Q: What does GGA-PBEsol give for MgY2Cd4 [C2/m]?
A: The bulk elastic modulus is 62 GPa.

Task: estimate the PET-OMat-S (machine-learned potential) result for Co2NiAg [I4/mmm].
Answer: bulk elastic modulus 160 GPa

Q: What does PET-OMAD-S (machine-learned potential) give for Sn2PbP2Se6 [P-3]?
A: The bulk elastic modulus is 37 GPa.

Task: estimate the SevenNet-0 (machine-learned potential) result for CdZn2STe2 [P3m1].
Answer: bulk elastic modulus 44 GPa

Task: estimate the GGA-PBEsol result for ZnSnSb2 (zinc tin antimonide) [I-42d].
Answer: bulk elastic modulus 47 GPa
In experiments on it, the bulk modulus is 52.6 GPa (polycrystal, from pulse-echo speeds of sound extrapolated to zero porosity).

Task: estimate the PET-OMat-S (machine-learned potential) result for IrNiO4 [P2/c].
Answer: bulk elastic modulus 147 GPa

Task: estimate the GGA-PBEsol result for Mg4SnGeO8 [F-43m].
Answer: bulk elastic modulus 158 GPa

Q: What does HSE give for Pd2CoCuIn8 [I4/mmm]?
A: The bulk elastic modulus is 83 GPa.

Q: What does GGA-PBEsol give for Ta3NbNi4Si4 [Pm]?
A: The bulk elastic modulus is 234 GPa.

Q: What does SevenNet-l3i5 (machine-learned potential) give for Ir2Cu2S3O3 [Cm]?
A: The bulk elastic modulus is 73 GPa.

Task: estimate the MACE-MPA-0 (machine-learned potential) result for PdPtAg2O4 [P2/m].
Answer: bulk elastic modulus 84 GPa

Q: What does GGA-PBEsol give for Ti2NbNi3Cu3Al3 [Imm2]?
A: The bulk elastic modulus is 172 GPa.

Task: estimate the MACE-MPA-0 (machine-learned potential) result for CaBi2O6 [P-31m].
Answer: bulk elastic modulus 80 GPa

Q: What does PET-OMat-S (machine-learned potential) give for Ge5Se6 [C2/m]?
A: The bulk elastic modulus is 37 GPa.

Task: estimate the MACE-MPA-0 (machine-learned potential) result for W2Mo13 [P-1].
Answer: bulk elastic modulus 317 GPa

Task: estimate the r²SCAN result for CsMgTlTe2 [C2/m].
Answer: bulk elastic modulus 13 GPa

Task: estimate the GFN1-xTB (tight binding) result for Ti7C2N5 [R-3m].
Answer: bulk elastic modulus 242 GPa

Task: estimate the GGA-PBEsol result for GdNi4Ge [Cmmm].
Answer: bulk elastic modulus 162 GPa

Task: estimate the PET-MAD-S 1.6 (machine-learned potential) result for Cu3AgPb2Te6 [P1].
Answer: bulk elastic modulus 43 GPa

Task: estimate the GGA-PBEsol result for BaAuBiSe3 [P2_1/m].
Answer: bulk elastic modulus 41 GPa

Q: What does GGA-PBEsol give for Fe2ZnAl [P4/mmm]?
A: The bulk elastic modulus is 156 GPa.

Q: What does SevenNet-0 (machine-learned potential) give for Au5Cu3Ni [Fmm2]?
A: The bulk elastic modulus is 147 GPa.

Q: What does rVV10 give for Sb2CrS6 [C2/m]?
A: The bulk elastic modulus is 38 GPa.

Q: What does PET-OMat-S+D3(BJ) (machine-learned potential) give for Cd5S2Te3 [Imm2]?
A: The bulk elastic modulus is 45 GPa.